Calculated properties

Sn2InSbTe5 (P21, No. 4) by rVV10 -> ΔHf -0.2 eV/atom
Pd4TeSe3I8 (Cm, No. 8) by r2SCAN+D3(BJ) -> ΔHf -0.4 eV/atom
TiCu2 (P63/mmc, No. 194) by PET-OMat-S (machine-learned potential) -> ΔHf -0.1 eV/atom
ScRu3Sn2 (P-3m1, No. 164) by BLYP (remark: doubtful: it includes the strain energy of another functional's geometry) -> ΔHf -0.2 eV/atom
beta-RbCrCl3 by DFT (LDA) (remark: not the ground state; doubtful: it includes the strain energy of another functional's geometry) -> ΔHf -1.5 eV/atom
Al2AsSb (P3m1) by DFT-HSE06 -> ΔHf -0.4 eV/atom
MnGeTe3 (R-3, No. 148), freestanding sheet, 1 layer by rVV10 -> ΔHf 0.0 eV/atom
AgAuS2 (P21/c, No. 14) by DFT-PBEsol -> ΔHf -0.1 eV/atom
Pb3CdSnTe5 (Cm, No. 8) by DFT-HSE06 -> ΔHf -0.4 eV/atom
V3TeSe (Cmcm, No. 63) by r2SCAN+D3(BJ) -> ΔHf -0.4 eV/atom
Zr8Cr3Pt (C222, No. 21) by DFT-PBEsol -> ΔHf -0.1 eV/atom
NbNi2 (P63/mmc, No. 194) by PET-OMat-S (machine-learned potential) -> ΔHf -0.2 eV/atom
Fr2Na3LiP2 (Pm, No. 6) by DFT-PBEsol -> ΔHf -0.3 eV/atom
Pt10In5Ga (P2/m) by DFT-r2SCAN -> ΔHf -0.5 eV/atom
Tl4Cr2F2ICl5 (C2/m, No. 12) by DFT-HSE06 (remark: doubtful: it includes the strain energy of another functional's geometry) -> ΔHf -1.4 eV/atom
LaHS2 (P21/m, No. 11) by GAM -> ΔHf -1.3 eV/atom
Sn3TeO4Br2 (Amm2, No. 38) by MS0 (remark: doubtful: it includes the strain energy of another functional's geometry) -> ΔHf -1.1 eV/atom
Y2ScInN4 (Pmm2) by MACE-MPA-0 (machine-learned potential) -> ΔHf -1.2 eV/atom
ordered TiTa0.5Nb1.5 (P-1, No. 2) by DFT-HSE06 (remark: doubtful: it includes the strain energy of another functional's geometry) -> ΔHf 0.1 eV/atom
Zr2Ir2NiCuAl2 (P-4m2) by DFT (LDA) (remark: doubtful: it includes the strain energy of another functional's geometry) -> ΔHf -0.7 eV/atom
C40 VSi2 (P6422, No. 181) by PET-OMat-S (machine-learned potential) -> ΔHf -0.5 eV/atom; vs experiment: formation enthalpy = -0.388 eV per atom (give or take 0.021, by high-temperature calorimetry)
Y5Sc3As8 (R-3m, No. 166) by DFT-PBEsol -> ΔHf -1.5 eV/atom
YAuBi2 (P4/nmm, No. 129) by PET-OMat-S (machine-learned potential) -> ΔHf -0.5 eV/atom
Ca3As2P (P-62m, No. 189) by DFT (LDA) (remark: doubtful: it includes the strain energy of another functional's geometry) -> ΔHf -1.2 eV/atom
Pt4Au3 (R-3m, No. 166) by WC (remark: doubtful: it includes the strain energy of another functional's geometry) -> ΔHf 0.0 eV/atom
TaV2W2Si10 (I4/mmm, No. 139) by DFT-PBEsol -> ΔHf -0.5 eV/atom
NaAgAl2Se4 (I-4, No. 82) by DFT (LDA) -> ΔHf -0.8 eV/atom
YCoGa (P-62m) by DFT-HSE06 (remark: doubtful: it includes the strain energy of another functional's geometry) -> ΔHf -0.2 eV/atom
Ga4Al2PBi5 (R3, No. 146) by PET-OMat-S (machine-learned potential) -> ΔHf 0.0 eV/atom
V5MoFe4 (P4/mmm) by vdW-DF2 (remark: doubtful: it includes the strain energy of another functional's geometry) -> ΔHf -0.1 eV/atom
Y2ZnIn (Fm-3m, No. 225) by DFT (LDA) (remark: doubtful: it includes the strain energy of another functional's geometry) -> ΔHf -0.5 eV/atom
orthorhombic ZnSnN2 (Pna21) by DFT-PBEsol -> ΔHf -0.1 eV/atom